DFT results

At the DFT-LDA level, AuCu3-type MgPd3 shows a cell volume per atom of 14.4 A^3/atom.
As measured, TiO2 (I41/amd) has a volume of 11.35 Å³/atom (298 K, diffraction). At the PET-OMAD-S (machine-learned potential) level, anatase (TiO2) shows a cell volume per atom of 11.3 A^3/atom.
According to PBEsol+D3(BJ), HgBe2P2 (P-3m1) has a N(E) within ~0.2 eV of EF of 0.224 states/eV per atom.
At the r²SCAN level, HfTaC2 (P4/mmm) shows a formation energy of -0.95 eV per atom.
According to GGA-PBEsol, NaInO2 (P63/mmc) (remark: doubtful) has a directionally averaged hole effective mass (harmonic mean) of 1.954 m_e.
At the GGA-PBEsol level, WMoIrPt (Pmm2) shows an incompressibility of 336 GPa.
In experiments on LaAgSb2 (P4/nmm), the Debye temperature is 260 K (layered tetragonal Sb-square-net structure, single crystal, calorimetric, relaxation calorimetry). According to PET-OMAD-S (machine-learned potential), LaAgSb2 (P4/nmm) has a stiffness matrix element C44 of 25.43 GPa, a ν_VRH of 0.311, an aggregate compressional wave velocity VP of 3.620 km s⁻¹, a polycrystalline transverse sound velocity of 1.896 km s⁻¹ and a θD from the mean sound velocity of 214.6 K.
At the r²SCAN level, SiSn (P-6m2) (+0.75% (0001) biaxial strain) shows a lattice parameter along the a axis of 4.264 Å, a c-axis length of 6.978 Å, a calculated density of 4.437 g/cc, a mean nearest-neighbour distance of 2.494 Å, a d_min(Sn–first shell) of 2.615 Å and a d_max from Sn to its first coordination shell of 2.843 Å.
According to PET-OMAD-S (machine-learned potential), ZrWAlC (P-6m2) has a cell volume per atom of 14.7 A^3/atom.
In experiments on BPO4 (I-4), the volume is 10.38 Å³/atom (diffraction). At the r²SCAN level, cristobalite-like BPO4 shows a cell volume per atom of 10.5 A^3/atom.
At the PET-OMAD-S (machine-learned potential) level, NaLi2Co3O6 (C2/m) shows a G_Hill of 94.89 GPa, a Hill-averaged Young's modulus of 236.1 GPa, a highest Γ-point phonon frequency of the simulation cell of 618.7 cm^-1, a ΔH_mix relative to LiCoO2 (R-3m) and NaCoO2 (R-3m) of 23.61 meV per atom, a ν_VRH of 0.244 and an aggregate compressional wave velocity VP of 7.436 km s⁻¹.
At the GGA-PBE level, L12 LaSn3 (Pm-3m) (remark: doubtful) shows a N(E) within ~0.2 eV of EF of 0.608 states/eV per atom and a mean magnitude of the group velocity on the Fermi surface of 6.037 10⁵ m/s.
In experiments on Ag2O (cubic, Pn-3m) at ambient pressure, the density is 7.22 g/cm³ (298 K). In experiments on Ag2O (cuprite type, Pn-3m) at ambient pressure, a = 4.73 Å. At the r²SCAN level, cubic Ag2O (Pn-3m) (at 6 GPa) shows a lattice parameter along the a axis of 4.658 Å, a calculated density of 7.616 g/cc, a mean nearest-neighbour distance of 2.017 Å, a d_min(Ag–first shell) of 2.017 Å, a d_max from Ag to its first coordination shell of 2.017 Å and a volumetric strain of -5.938 %.
At the WC level, TiBr2 (Fm-3m) shows a maximum site-projected spin moment of 1.926 μ_B.
Measurements on CaAl2Si2 (P-3m1) find a volume of 21.11 Å³/atom (diffraction). According to GGA-PBEsol, CaAl2Si2 (P-3m1) has a cell volume per atom of 20.6 A^3/atom.
According to r²SCAN, SrMg2Sb2 (P-3m1) (+1% biaxial strain in the (0001) plane) has a strain energy of 1.722 meV per atom and an average in-plane normal stress (+ tensile, − compressive) of 0.916 GPa.
At the r²SCAN level, Ti2Ag (I4/mmm) shows a cell volume per atom of 17.1 A^3/atom.
At the GGA-PBEsol level, CaC2-I shows a computed band gap of 1.02 eV.
As measured, unstrained SiC (2H, P63mc) has a band gap of 3.2 eV. At the GW (G₀W₀@PBE) level, 2H-SiC (+4.5% (10-10) biaxial strain) shows a computed band gap of 2.75 eV.
At the GGA-PBEsol level, Sc2GaN3 (I4/mmm) shows an incompressibility of 211 GPa.
According to DFT-LDA, Zn4Te3Se (P-43m) has an incompressibility of 60 GPa.
At the DFT-LDA level, GaAlO3 (R3m) (+0.5% (0001) biaxial strain) (remark: doubtful: it relaxed to a cell whose proportions differ from the given one's by over 8%) shows a cell volume per atom of 9.6 A^3/atom.
According to BLYP, CaZn2P2 (P-3m1) (-3% [0001] uniaxial strain) has a conduction-band effective mass of 0.21 m_e.
At the GGA-PBEsol level, Ta3TiC4 (I4/mmm) shows a N(E) within ~0.2 eV of EF of 0.303 states/eV per atom.
Measurements on Pt (Fm-3m) find an electron–phonon coupling constant of 0.6 (empirical, from tunnelling, Tc and specific heat). At the GGA-PBEsol level, Pt (Fm-3m) shows an electron-phonon coupling constant λ of 0.547 and an electronic mean free path at T = 300 K of 5.825 nm.
According to PET-OMat-S (machine-learned potential), MgZnSSe (P3m1) (-1% (0001) biaxial strain) has a strain energy of 1.462 meV per atom and an average in-plane normal stress (+ tensile, − compressive) of -1.021 GPa.
In the lab, unstrained SrSe (Fm-3m) shows a volume of 30.23 Å³/atom (diffraction). According to GGA-PBEsol, rock-salt SrSe (Fm-3m) (+0.75% uniaxial strain along [001]) has a cell volume per atom of 29.9 A^3/atom.
Measurements on La2O3 (P-3m1) at ambient pressure find a = 3.93, c = 6.139 Å (powder X-ray diffraction) and a density of 6.51 g/cm³ (theoretical full density). At the GGA-PBEsol level, A-La2O3 (pressure: 7.5 GPa) shows a lattice parameter along the a axis of 3.869 Å, a c-axis length of 5.802 Å, a calculated density of 7.192 g/cc, a mean nearest-neighbour distance of 2.385 Å, a d_min(La–first shell) of 2.323 Å and a d_max from La to its first coordination shell of 2.634 Å.
Experiment gives unstrained BP (sphalerite, F-43m) a density of 2.9 g/cm³ (low-temperature form). Experiment gives unstrained BP (zincblende, F-43m) a = 4.54 Å (298 K). According to GGA-PBEsol, zinc-blende BP (F-43m) (-0.75% uniaxial strain along [111]) has a lattice parameter along the a axis of 4.509 Å, a calculated density of 3.028 g/cc, a mean nearest-neighbour distance of 1.946 Å, a d_min(P–first shell) of 1.946 Å, a d_max from P to its first coordination shell of 1.955 Å and a ⟨ε⊥⟩ of 0.072 %.
Experimentally, unstrained CdTe (cubic, F-43m) has a band gap of 1.45 eV. At the B3PW91 level, cubic CdTe (+0.5% (001) biaxial strain) shows a computed band gap of 1.83 eV.
At the GGA-PBEsol level, B1 CaTe shows a conduction-band effective mass of 0.33 m_e.
Experiment gives InP (F-43m) an electron mass of 0.08 m_e (cubic). According to mBJ, zinc-blende InP has a conduction-band effective mass of 0.12 m_e.